SrCaSn2O6 (Fm-3m) by DFT (PBE) (remark: doubtful: the cell and its end members may not have kept one structure) => energy of mixing from CaSnO3 and SrSnO3 in the Pm-3m structure 1.327 meV/atom
3C-barium ruthenate, Na_Ba defect, 1 in 7 by DFT (PBEsol) => lattice constant a 3.955 Å, mean distance from the doped site to its 12 nearest neighbours 2.809 Å, change in volume per atom -1.554 %
GST124, Vac_Sb^0 defect (site 1 of 2) in a sheet, 28-atom cell, from the pure elements by r2SCAN meta-GGA => defect formation energy 0.88 eV
monoclinic Cs4Si2AsP3 (No. 8) by DFT (PBEsol) => mean distance from P to its 2 nearest neighbours 2.284 Å, mean distance from As to its 2 nearest neighbours 2.398 Å
L12 FeNi3 (111) (No. 221), 4.0 Å film by DFT (PBEsol) => largest spin moment on one atom 2.839 μB
B27 titanium monosilicide (010), 7.2 Å film by DFT (PBE) => work function 3.94 eV
ScBiSSeTe, sheet by HSE06 hybrid DFT (remark: doubtful) => ionization potential 5.89 eV
tetragonal magnesium yttrium antimonide (MgY2Sb2) (No. 127) by DFT (PBEsol) => density 5.718 g/cm³, mean distance to the nearest neighbour 3.002 Å, lattice constant a 7.962 Å, lattice constant c 4.083 Å, mean distance from Sb to its nearest neighbour 2.996 Å
tetragonal hafnium titanate (100) (No. 119), 7.7 Å film by HSEsol => calculated band gap 4.70 eV [lab value: HfTiO4 (orthorhombic, Pbcn): optical gap = 3.42 eV (nanostructure, nanocrystalline sputtered film, allowed indirect transition, optical transmission)]
β-yttrium disilicate (110) (No. 12), 10.7 Å film by DFT (PBE) => surface energy 0.93 J/m²
O3-type sodium ferrite (11-20), 6.1 Å film by r2SCAN meta-GGA (remark: not the ground state; doubtful: it includes the strain energy of another functional's geometry) => surface energy 1.12 J/m²
cubic zirconium silicate (No. 216) by DFT (PBEsol) => calculated widest gap near the Fermi level 5.381 eV, calculated gap between filled and empty levels 5.381 eV [lab value: ZrSiO4 (I41/amd): band gap = 7.1 eV (estimate from synchrotron-excited luminescence spectra)]
monoclinic KLaC2O6 (No. 8) by MACE-MPA-0+D3(BJ) (machine-learned potential) (remark: without LO-TO splitting) => top optical phonon 1603 cm⁻¹
orthorhombic magnesium zinc oxide (MgZnO2) (No. 31), (100) surface plane, 8.3 Å film by PBE0@PBE => calculated band gap 4.60 eV [lab value: MgZnO2 (alloy, P63mc): band gap = 4.5 eV (film)]
hexagonal nickel selenide by DFT (PBE) => density of states within about 0.2 eV of the Fermi level 0.602 states/eV per atom, mean Fermi velocity 4.309 10⁵ m/s
δ-molybdenum mononitride (No. 186), B_i^0 defect, 32-atom cell, N-rich by SevenNet-0 (machine-learned potential) => defect formation energy 2.17 eV